First-principles data

crystal & symmetry & case & method & remark & result & measured \\
\hline
Cd$_2$SbTaAs$_4$ & Pmm2, no. 25 & Si dopant on an As site (SiAs) (next to 2 Cd and 2 Sb), 1 out of 16 & DFT (PBEsol) & - & energy of substitution 0.52 eV & - \\
AgAl & P2/m, no. 10 & (100) surface, t$_{film}$ = 13.5 Å & DFT (PBE) & - & average distance from each atom to its closest neighbor 2.692 angstrom; film thickness measured between the outermost atomic centers 11.90 angstrom; minimum interatomic distance 2.619 angstrom & - \\
Zr3SiC4 & P63mc & - & PET-OMat-S (machine-learned potential) & doubtful: the cell and its end members may not have kept one structure & excess enthalpy over a mechanical mixture of P63mc SiC and P63mc ZrC 243.1 meV atom⁻¹ & - \\
CdMnTe$_2$ & Cm, no. 8 & P dopant on a Te site (PTe) (next to 1 Cd and 3 Mn), 1 out of 16 & MACE-MPA-0+D3(BJ) (machine-learned potential) & - & energy of substitution 0.55 eV & - \\
Ti$_2$HfCN$_2$ & C2, no. 5 & - & r2SCAN meta-GGA & - & density of states within about 0.4 eV of the Fermi energy 0.345 states/eV per atom & - \\
lead selenide & Cmcm, no. 63 & free-standing 2D crystal, thickness of 2 layers & DFT-LDA & - & ionization potential (IP) 4.71 eV & - \\
Fe$_2$SSe & P4mm, no. 99 & - & PET-OMat-S (machine-learned potential) & doubtful: it includes the strain energy of another functional's geometry & ΔE$_f$ -0.41 eV per atom & - \\
ZrTiSi4 & P21/m & Sc substituting for Zr, 1 in 4 & DFT (PBE) & - & density of states within about 0.4 eV of the Fermi energy 0.251 states/eV per atom & - \\
TiZrS2Se2 & P-3m1 & neutral Zr vacancy, 24-atom cell & r2SCAN+rVV10 & - & density of states within about 0.4 eV of the Fermi energy 0.439 states/eV per atom & - \\
3R-molybdenum ditelluride & - & - & rev-vdW-DF2 & - & ΔE$_f$ -0.25 eV per atom & MoTe2 (P21/m): formation enthalpy -84 kJ/mol (powder, 298.15 K, quoted from O'Hare and Hope) \\
MgCdZn$_2$O$_4$ & P3m1, no. 156 & - & DFT (PBEsol) & - & elastic modulus C$_{13}$ 100.8 GPa; elastic modulus C$_{33}$ 192.9 GPa; elastic modulus C$_{44}$ 24.17 GPa & - \\
smithsonite (zinc carbonate) & - & neutral O self-interstitial (O$_{\mathrm{i}}$), 40 atoms per supercell, pure elements as reference & SevenNet-0 (machine-learned potential) & - & E$_f$ 2.71 eV & - \\
O1-cobalt dioxide & P$\bar{3}$m1, no. 164 & free-standing 2D crystal, thickness of 3 layers & rev-vdW-DF2 & - & cleavage energy E$_{cl}$ 0.38 J/m2 & - \\
Cd2V2O7 & C2/m & (110) surface, 11.1 Å film & r2SCAN meta-GGA & - & ionization potential (IP) 7.52 eV & - \\
Hf$_2$InN$_3$ & Immm, no. 71 & - & DFT (PBEsol) & - & average distance d$_{avg}$ from In to the 6 nearest atoms 2.299 angstrom & - \\
PtNiGeSi & Pmn21 & - & r2SCAN meta-GGA & doubtful: it includes the strain energy of another functional's geometry & ΔE$_f$ -0.47 eV per atom & - \\
HfTiSi$_4$ & Amm2, no. 38 & (010) surface, t$_{film}$ = 5.4 Å & PET-OMAD-S (machine-learned potential) & - & surface energy γ 2.10 J/m2 & - \\
NaCuSe & P4/nmm, no. 129 & neutral Cu monovacancy (VCu), 24 atoms per supercell, pure elements as reference & r2SCAN meta-GGA & - & E$_f$ -0.08 eV & - \\
TiTaNbC$_3$ & I4mm, no. 107 & (110) surface, t$_{film}$ = 8.9 Å & DFT (PBE) & - & theoretical band gap 0.00 eV & - \\
Ge$_2$N$_2$O & Cmc2$_1$, no. 36 & (010) surface, t$_{film}$ = 8.8 Å & RPBE & - & theoretical min. direct gap 1.637 eV & - \\
titanium dioxide & P3$_2$21, no. 154 & (10$\bar{1}$1) surface, t$_{film}$ = 7.8 Å & DFT (PBE) & doubtful: it includes the strain energy of another functional's geometry & surface energy γ 0.32 J/m2 & TiO2 (rutile, P42/mnm): mean surface energy 2.2 J/m² (anhydrous surface) \\
SnHfGeSiO8 & Pm & - & DFT (PBEsol) & - & bulk modulus B 231 GPa & - \\
TaNbN & P3m1, no. 156 & (11$\bar{2}$0) surface, t$_{film}$ = 4.6 Å & r2SCAN meta-GGA & - & density of states within about 0.2 eV of the Fermi energy 0.659 states/eV per atom & - \\
RhPtO$_4$ & Cmmm, no. 65 & In dopant on a Rh site (InRh), 1 out of 4 & LAK & doubtful: it includes the strain energy of another functional's geometry & energy of substitution -1.35 eV & - \\
Cs2PdCl4 & P4/mmm & neutral Pd vacancy, 28-atom cell & DFT (PBEsol) & doubtful: the moment doesn't fit the electron count, so bands are partly filled on this k-mesh & net spin magnetization integrated over the cell 1.018 μB; largest on-site spin moment 0.195 μB & - \\
InAlPSb & R3m & (11-20) surface, 10.7 Å film & revTPSS & - & CBM depth below vacuum 4.21 eV & - \\
ScInN2 & P4/mmm & (110) surface, 6.8 Å film & DFT-LDA & - & surface energy γ 1.19 J/m2 & - \\
CsCdF3 & R-3m & Ca substituting for Cs, under +3% of biaxial strain in the (111) plane (on the ordered crystal's own axes), 1 in 8 & HSE06 hybrid DFT & - & theoretical maximum gap around the Fermi energy 4.548 eV; theoretical energy separation between the highest filled and lowest empty states 0.000 eV; net spin magnetization integrated over the cell 1 μB; largest on-site spin moment 0.053 μB & - \\
InVO$_3$ & Pnma, no. 62 & (001) surface, t$_{film}$ = 10.4 Å & r2SCAN meta-GGA & - & density of states within about 0.2 eV of the Fermi energy 0.282 states/eV per atom; DOS spin polarization near E$_F$ 100 %; largest on-site spin moment 1.280 μB & - \\
iron oxychloride & Pmmn, no. 59 & free-standing 2D crystal, thickness of 2 layers & rev-vdW-DF2 & not the ground state & net spin moment 1.31 μB/atom & - \\
CoNiSi$_4$ & R$\bar{3}$m, no. 166 & - & DFT-LDA & - & density of states within about 0.4 eV of the Fermi energy 0.202 states/eV per atom & - \\
Zr2Pt2GeSi & R3m & - & DFT (PBE) & - & theoretical maximum gap around the Fermi energy 1.253 eV; theoretical energy separation between the highest filled and lowest empty states 1.253 eV & - \\